DFT results

| Formula | Symmetry | Theory | Volume [Å³ per atom] | measured |
|---|---|---|---|---|
| Ba5BiAs2 | No. 140 | r2SCAN+rVV10 | 39.5 | - |
| Zr2AsPS2 | No. 44 | r²SCAN | 18.7 | - |
| Sc2Ni | No. 227 | r²SCAN | 18.3 | - |
| MgTi5Ir6 | No. 71 | r²SCAN | 14.9 | - |
| Mg2NiIr3Ge4 | No. 115 | r²SCAN | 16.4 | - |
| Hg(HF2)2 | No. 70 | r²SCAN | 10.9 | - |
| Rb3Sc3US8 | No. 166 | r2SCAN+rVV10 | 26.1 | - |
| YRhCu2 | No. 139 | r²SCAN | 15.6 | - |
| AgZn2MnS4 | No. 121 | r²SCAN | 20.6 | - |
| La2CuAu4Al3 | No. 115 | r²SCAN | 20.6 | - |
| KSrNpBr6 | No. 163 | r2SCAN+U | 39.9 | - |
| Pm2NpN4 | No. 55 | r²SCAN | 15.0 | - |
| Pt2Cu3Zn6 | No. 1 | r²SCAN | 13.3 | - |
| GdTmCl6 | No. 5 | r2SCAN+rVV10 | 29.7 | - |
| AgZnCo2F8 | No. 65 | r2SCAN+U | 12.3 | - |
| TmSc2Cu | No. 62 | r²SCAN | 22.4 | - |
| Pd5Cu2Ag5 | No. 12 | r²SCAN | 15.3 | - |
| AuSn2P | No. 160 | r²SCAN | 22.4 | - |
| MgFeCrO4 | No. 74 | r2SCAN+U | 10.6 | - |
| Mg2B24C | No. 118 | r²SCAN | 7.5 | - |
| PbMnO3 | No. 13 | r2SCAN+U+rVV10 | 14.1 | - |
| RhAu3Sn6 | No. 14 | r²SCAN | 22.9 | - |
| Na3SmMn3O3(AsO4)3 | P63/m | r2SCAN+U | 12.8 | volume = 12.80 Å³/atom (293 K, diffraction) |
| La2Pd3AuP4 | P-4m2 | r²SCAN | 18.4 | - |
| Nb2V3Fe | No. 194 | r²SCAN | 14.6 | - |
| ThAg2P2 | P-3m1 | r²SCAN | 21.1 | - |
| CuNi3Sn2S8 | Imm2 | r²SCAN | 18.2 | - |
| Cs3In2Bi3 | No. 63 | r2SCAN+rVV10 | 41.2 | - |
| CaLaRh2Al4 | No. 38 | r²SCAN | 20.1 | - |
| Nb2WMo8 | No. 12 | r²SCAN | 16.0 | - |
| Ag3FeF7 | No. 65 | r2SCAN+U | 14.1 | - |
| MgPt5Bi | No. 123 | r²SCAN | 17.6 | - |